Simulation summary

1. Sn₂LuCsO₆ [P6₃/mcm, hexagonal]: r²SCAN volume 19.8 Å³ per atom
2. Ti2B3 [Cmcm]: PBEsol volume 9.2 Å³ per atom
3. Zr2TiN3 [Immm]: r²SCAN volume 11.3 Å³ per atom
4. Be₆NbO₁₀B [P2, monoclinic]: r²SCAN volume 8.9 Å³ per atom
5. La2NH [R-3m]: r²SCAN volume 18.5 Å³ per atom
6. TiOF₂ [P4mm, tetragonal]: r²SCAN+rVV10 volume 14.2 Å³ per atom
7. 3R β-CuSCN [R3m, rhombohedral]: r²SCAN+D4 volume 16.7 Å³ per atom [expt.: CuSCN (Pbca): volume = 16.53 Å³/atom (diffraction)]
8. ZrInS₂ [P6₃/mmc, hexagonal]: r²SCAN volume 24.8 Å³ per atom
9. ThAg₂Tl₂Te₄ [C2/m, monoclinic]: r²SCAN+rVV10 volume 30.8 Å³ per atom
10. tetragonal AuCsCl₃ perovskite: r²SCAN volume 30.6 Å³ per atom [expt.: volume = 30.49 Å³/atom (diffraction)]
11. ZnAuNb₃ [P2₁3, cubic]: r²SCAN volume 16.9 Å³ per atom
12. SnPbI₄ [P2₁/m, monoclinic]: HSE06+D3 volume 40.3 Å³ per atom
13. CsHgAs [Cmcm]: r²SCAN+rVV10 volume 37.8 Å³ per atom
14. PbBaNa₂ [F-43m, cubic]: r²SCAN volume 34.8 Å³ per atom
15. TiNaCsO₃ [I4mm, tetragonal]: r²SCAN volume 15.1 Å³ per atom
16. AlCsSi [P4/nmm, tetragonal]: r²SCAN volume 29.2 Å³ per atom
17. Cd₈Ag₅Pd₃ [Pmm2, orthorhombic]: r²SCAN volume 18.0 Å³ per atom
18. GeS [Imm2]: r²SCAN+D4 volume 26.3 Å³ per atom [expt.: GeS (Pnma): volume = 20.48 Å³/atom (diffraction)]
19. ZrNi2Ir [P4/mmm]: r²SCAN volume 13.8 Å³ per atom
20. ScHO [F-43m, cubic]: r²SCAN+rVV10 volume 9.7 Å³ per atom
21. CoMo₂B₂ [P4/mbm, tetragonal]: r²SCAN volume 10.3 Å³ per atom
22. Li4LuTaO6 [Imm2]: HSE06 volume 10.7 Å³ per atom
23. Al₂Mg₁₀Sr₅N₁₂ [Amm2, orthorhombic], NSP calculation: r²SCAN+rVV10 volume 14.1 Å³ per atom
24. In₂ZnBr₄ [P2₁, monoclinic]: r²SCAN+rVV10 volume 31.5 Å³ per atom
25. GeSiSbP₃ [Pnma, orthorhombic]: r²SCANh volume 23.9 Å³ per atom
26. NaAu4Zn2 [I4/mmm]: r²SCAN volume 17.7 Å³ per atom
27. Au₂CuK₃As₂ [C2/m, monoclinic]: r²SCAN+rVV10 volume 25.6 Å³ per atom
28. ScKTe₂ [R3m, rhombohedral]: r²SCAN+rVV10 volume 32.1 Å³ per atom
29. Hf₂Sc₂N₂S₃ [R-3m, rhombohedral]: r²SCAN volume 15.8 Å³ per atom
30. ScNaSe₂ [R-3m, rhombohedral]: HSE06+D3 volume 21.6 Å³ per atom
31. Ni5Ga6 [P-3m1]: r²SCAN volume 12.7 Å³ per atom
32. TiNd₂S₅ [Pbam, orthorhombic]: r²SCAN volume 21.2 Å³ per atom